DFT results

## TaNb₂SiGe (Cmmm), (2+2) SL
PET-MAD-S 1.6 (machine-learned potential) results
θ_D from elastic constants: 415.4 K

## PdPtNi₆ (P6̄m2), (1+1) SL
PET-OMat-S (machine-learned potential) results
θ_D from elastic constants: 350.9 K

## MoPdPt (Cmmm), (1+1) SL
SG4 results
DOS near E_F (about ±0.4 eV): 0.749 states/eV per atom

## Ba₂CuZn₄Ge₃ (P4̄m2)
HSE06 hybrid DFT results
DOS near E_F (about ±0.4 eV): 0.287 states/eV per atom

## SnAt₂, isolated sheet
HSE06 hybrid DFT results
E_vac − E_CBM: 3.69 eV

## Au₂In₃ (P3̄m1)
DFT (PBEsol) results
DOS near E_F (about ±0.4 eV): 0.351 states/eV per atom

## Ca₂MoSeO₈ (I4̄), (1+1) SL
r2SCAN meta-GGA results
E_form: -2.32 eV/atom

## K₂AlRhSeS₃ (Cm), (1+1) SL
PET-OMAD-S+D3(BJ) (machine-learned potential) results
G_Hill: 38.55 GPa
VRH Young's modulus: 96.76 GPa
largest normal-mode wavenumber at the simulation cell's Brillouin-zone center: 367.2 cm-1
ν (Hill average): 0.255
v_L (polycrystal): 5.399 km/s
v_t (polycrystal): 3.096 km/s

## hcp Sn (P63/mmc)
vdW-DF3-opt1 results
DOS near E_F (about ±0.4 eV): 0.546 states/eV per atom

## Hf₂Pd₂Ni₂ZnGa (P4̄m2), (1+1) SL
WC results
remark: doubtful: it includes the strain energy of another functional's geometry
E_form: -0.58 eV/atom

## ordered TaMo₁.₅W₁.₅ (Pmmm), (1+1) SL
DFT (PBEsol) results
atomic volume: 15.9 Å^3/atom

## TaMoV2C2 (Pm)
DFT (PBEsol) results
DOS near E_F (about ±0.4 eV): 0.547 states/eV per atom

## Pt2Si (I4/mmm)
RPA@r²SCAN results
E_form: -0.66 eV/atom
experimental value: formation enthalpy = -190 kJ/mol (298.15 K, calorimetry)

## CuAgO₃ (C2), (1+1) SL
optB88-vdW results
remark: doubtful: it includes the strain energy of another functional's geometry
E_form: -0.42 eV/atom

## Ba₂Ag₂BiSb (P3̄m1), (2+2) SL
PET-MAD-S 1.6 (machine-learned potential) results
atomic volume: 32.5 Å^3/atom

## PdPt2NiGe2 (P3m1)
MACE-MPA-0 (machine-learned potential) results
atomic volume: 15.3 Å^3/atom